Task: estimate the DFT-r2SCAN result for Y₂FeAl₃ (R3̄m).
Answer: mean atomic volume 19.4 Å³ per atom

Task: estimate the r²SCAN+rVV10 result for HgTl6 (R-3).
Answer: mean atomic volume 28.4 Å³ per atom

Q: What does HSE06+D3 give for As2Te3 (C2/m)?
A: The mean atomic volume is 26.6 Å³ per atom.
As measured, As2Te3 (C2/m) has a volume of 28.35 Å³/atom (300 K, diffraction).

Task: estimate the DFT-HSE06 result for AgIn₂AsSe₂ (I4̄m2).
Answer: mean atomic volume 28.3 Å³ per atom